First-principles data

When PdCu2In2 [R-3m] is calculated with PET-OMat-S (machine-learned potential) (remark: without LO-TO splitting), the highest zone-center phonon is 169 cm-1.
When hexagonal CaPdP [P63/mmc] is calculated with GGA-PBEsol (remark: without LO-TO splitting), the highest zone-center phonon is 346 cm-1.
When monoclinic MnFe2Ni8 [C2/m] is calculated with PET-OMat-S (machine-learned potential) (remark: without LO-TO splitting), the highest zone-center phonon is 269 cm-1.
When hexagonal ErSH [P-6m2] is calculated with SevenNet-l3i5 (machine-learned potential) (remark: without LO-TO splitting), the highest zone-center phonon is 1447 cm-1.
When rhombohedral ZnLa2PbO6 [R-3] is calculated with MACE-MPA-0 (machine-learned potential) (remark: without LO-TO splitting), the highest zone-center phonon is 564 cm-1.
We ran PET-MAD-S 1.6 (machine-learned potential) on rhombohedral HgInAsS [R3m] (remark: without LO-TO splitting) and found that its highest zone-center phonon is 281 cm-1.
When Sc2GaAlN4 [I-4] (+3% uniaxial strain along [110], other dimensions held) is calculated with r²SCAN (remark: without LO-TO splitting), the highest zone-center phonon is 630 cm-1.
When cubic TlVBr6 [F-43m] is calculated with PET-OMat-S (machine-learned potential) (remark: without LO-TO splitting), the highest zone-center phonon is 214 cm-1.
When cubic ordered Mg0.25Zn0.75Se [P-43m] is calculated with GGA-PBEsol (remark: without LO-TO splitting), the highest zone-center phonon is 297 cm-1.
When Rh2O3(III)-type indium sesquioxide is calculated with r²SCAN (remark: without LO-TO splitting), the highest zone-center phonon is 617 cm-1. In experiments on In2O3 (Ia-3), the highest zone-centre phonon is 636 cm⁻¹ (at 10 K, by Raman spectroscopy, on a single crystal).
We ran PET-OMat-S (machine-learned potential) on rhombohedral Fe3Pt2Ni3 [R3m] (remark: without LO-TO splitting) and found that its highest zone-center phonon is 290 cm-1.
When orthorhombic Mg5Ag6Ga [Immm] is calculated with GGA-PBEsol (remark: without LO-TO splitting), the highest zone-center phonon is 259 cm-1.
When rhombohedral Ga3AlBSb5 [R3m] is calculated with PET-OMat-S (machine-learned potential) (remark: without LO-TO splitting), the highest zone-center phonon is 511 cm-1.
We ran GGA-PBEsol on tetragonal Ru2VO6 [P42/mnm] (remark: without LO-TO splitting) and found that its highest zone-center phonon is 729 cm-1.
We ran PET-OMat-S (machine-learned potential) on cubic V3IrN [Pm-3m] (remark: without LO-TO splitting) and found that its highest zone-center phonon is 719 cm-1.
When monoclinic Ag2PbSiSe2Te2 [C2] is calculated with MACE-MPA-0 (machine-learned potential) (remark: without LO-TO splitting), the highest zone-center phonon is 352 cm-1.